Simulation summary

Task: estimate the DFT (LDA) result for the Co-Pt compound CoPt7 (space group Fm-3m).
Answer: bulk modulus B 297 GPa

Task: estimate the DFT-PBEsol result for MoZnO2 (space group R-3m).
Answer: E_f -1.34 eV/atom

Task: estimate the SevenNet-l3i5 (machine-learned potential) result for the Mg-Co-Ga compound Mg2Co3Ga (space group R-3m).
Answer: volume 14.0 Å³ per atom

Q: What does r2SCAN+rVV10 give for 2H-NiSrO3?
A: The CBM effective mass is 1.33 mₑ.

Experiment gives C6H14O5 (C2) a volume of 7.92 Å³/atom (296 K, diffraction).
Q: What does HSE06+D3(BJ) give for C6H14O5 (space group C2)?
A: The volume is 7.7 Å³ per atom.

Task: estimate the DFT (r2SCAN) result for GeCSn6 (space group Cmm2).
Answer: volume 29.9 Å³ per atom

Q: What does r2SCAN+rVV10 give for Ti2Co5NiAl4 (space group I4/mmm)?
A: The E_f is -0.49 eV/atom.

Task: estimate the PET-OMAD-S (machine-learned potential) result for Cd2Zn2STe3 (space group R3m) (remark: without LO-TO splitting).
Answer: ω_max(Γ) 276 cm⁻¹